First-principles data

cobalt palladium nickel silicide CoPdNi<sub>2</sub>Si<sub>4</sub> (Pm), -3% biaxial strain in the (001) plane by PET-MAD-S 1.6 (machine-learned potential) -> volume 12.1 Å³/atom
nickel molybdenum telluride Ni<sub>2</sub>MoTe<sub>6</sub> (C2/m) by r²SCAN+rVV10 (remark: not the ground state; doubtful: the cells may differ in a second way, such as a distortion that only some of them made, so their differences needn't come from the stated change) -> density of states within about 0.2 eV of the Fermi level 0.396 states/eV per atom, largest spin moment on one atom 2.163 μB
indium bismuth selenide In<sub>2</sub>BiSe (Cmmm) by DFT-r2SCAN -> volume 28.0 Å³/atom
Rb2BaPtO4 (I-4m2) by OFR2 -> volume 18.2 Å³/atom
magnesium vanadium oxide MgV<sub>2</sub>O<sub>4</sub> (R3m) by PET-OMat-S (machine-learned potential) (remark: not the ground state) -> elastic constant C44 53.06 GPa, Poisson's ratio (Hill average) 0.344, longitudinal speed of sound in a polycrystal 7.631 km/s, transverse speed of sound in a polycrystal 3.726 km/s, elastic Debye temperature 556.4 K
sodium rhodium sulfide NaRhS<sub>2</sub> (P-3m1) by DFT (LDA) -> formation energy -0.97 eV/atom
magnesium manganese oxide MgMnO<sub>2</sub> (P2<sub>1</sub>/m) by DFT-r2SCAN -> shortest distance from Mg to its first shell of neighbours 2.096 Å, longest distance from Mg to its first shell of neighbours 2.144 Å
tin lead cadmium telluride Sn<sub>2</sub>PbCdTe<sub>4</sub> (Cmmm) by PET-OMat-S (machine-learned potential) -> shear modulus (Hill average) 18.06 GPa, Young's modulus (Hill average) 47.44 GPa, Poisson's ratio (Hill average) 0.314, longitudinal speed of sound in a polycrystal 3.121 km/s, transverse speed of sound in a polycrystal 1.626 km/s, elastic Debye temperature 169.8 K
cesium potassium chromium telluride CsK<sub>2</sub>Cr<sub>3</sub>Te<sub>6</sub> (C2/m), spins alternating (001) planes by DFT-HSE06 -> theoretical band gap 0.91 eV
SrMnSeO<sub>6</sub> (P312), on the lattice of SrMnSO6 by ωB97X -> largest spin moment on one atom 2.803 μB
hafnium telluride HfTe (P6<sub>3</sub>/mmc) by MS2 (remark: doubtful) -> mean Fermi velocity 3.671 10⁵ m/s
CuAsN<sub>2</sub> (I-42d), on the lattice of CuPN2 by M06-HF -> theoretical smallest direct gap 9.681 eV
SrMoO4 (I4/mcm) by DFT-r2SCAN -> mean electron effective mass 1.18 m_e
β-SrGeP<sub>2</sub>O<sub>8</sub>, -2.4% biaxial strain in the (001) plane by SevenNet-l3i5 (machine-learned potential) -> volume 12.3 Å³/atom; vs experiment: unstrained SrGeP2O8 (C2/c): volume = 12.17 Å³/atom (293 K, diffraction)
beryllium germanide Be<sub>2</sub>Ge (Fm-3m) by rMS-RPBEl -> density of states within about 0.2 eV of the Fermi level 0.090 states/eV per atom
MoCo4Pt (F-43m), +3% biaxial strain in the (001) plane, other dimensions held by DFT (LDA) -> density of states within about 0.2 eV of the Fermi level 1.619 states/eV per atom, spin polarisation near the Fermi level -56.88 %, largest spin moment on one atom 0.782 μB
Nb8Fe (Fmmm) by DFT-HSE06 -> theoretical band gap 0.00 eV
monoclinic Cu2SiS3 (Cc), at 2.5 GPa by r²SCAN0 -> volume 17.1 Å³/atom
titanium tin zirconium sulfide TiSnZrS<sub>6</sub> (P-31c) by r²SCAN+rVV10 -> mean electron effective mass 0.75 m_e
Zn-Pt-Sn compound ZnPtSn (F-43m) by r²SCAN+rVV10 -> volume 19.3 Å³/atom
hafnium tungsten chromium nitride HfW<sub>2</sub>CrN<sub>2</sub> (P4mm) by MACE-MPA-0 (machine-learned potential) -> shear modulus (Hill average) 103.9 GPa, Young's modulus (Hill average) 278.1 GPa, elastic constant C11 438.7 GPa, elastic constant C12 278.2 GPa, elastic constant C13 191.8 GPa, elastic constant C33 395.4 GPa
platinum palladium nickel silicide PtPd<sub>3</sub>Ni<sub>2</sub>Si<sub>3</sub> (Amm2), +0.75% biaxial strain in the (001) plane by DFT-r2SCAN -> density of states within about 0.2 eV of the Fermi level 0.235 states/eV per atom, energy relative to the unstrained cell 0.953 meV/atom, mean in-plane stress, positive in tension 1.609 GPa
Sn<sub>2</sub>GeSi (R-3m) by DFT-r2SCAN -> formation energy 0.15 eV/atom
ZnP2 (R3m) by rSCAN -> density of states within about 0.2 eV of the Fermi level 0.302 states/eV per atom, mean Fermi velocity 9.839 10⁵ m/s
tantalum vanadium boride TaV<sub>3</sub>B<sub>4</sub> (Cm), Cm order by DFT-PBEsol -> density of states within about 0.4 eV of the Fermi level 0.320 states/eV per atom
tin chromium sulfide Sn<sub>2</sub>Cr<sub>3</sub>S<sub>8</sub> (C2/m), on the lattice of Sn2Cr3Se8 by DFT-HSE06 -> theoretical band gap 0.00 eV
Mo2N (I41/amd), +2.4% uniaxial strain along [110] by MS1 -> reflectance at 589 nm 57.21 %, refractive index at 589 nm 4.347, extinction coefficient at 589 nm 3.471, refractive index at 193 nm 1.590, extinction coefficient at 193 nm 2.482
Pb<sub>3</sub>CdS<sub>3</sub>Se (R3m) by PET-OMAD-S (machine-learned potential) -> lowest optical phonon at the zone centre (negative if imaginary) 40.42 cm⁻¹
Mo-Ru compound MoRu<sub>5</sub> (Cmmm), -1% biaxial strain in the (001) plane by DFT-PBEsol -> volume 13.5 Å³/atom
rubidium cobalt sulfide RbCoS<sub>2</sub> (R-3m) by DFT-PBEsol (remark: without LO-TO splitting) -> highest zone-center phonon frequency 344 cm-1
lithium bismuth niobium oxide LiBi<sub>2</sub>NbO<sub>6</sub> (R3), R3 order with 50% unlike pairs by HSE12s -> theoretical band gap 3.70 eV
germanium carbide (R3m) by DFT-r2SCAN -> volume 11.9 Å³/atom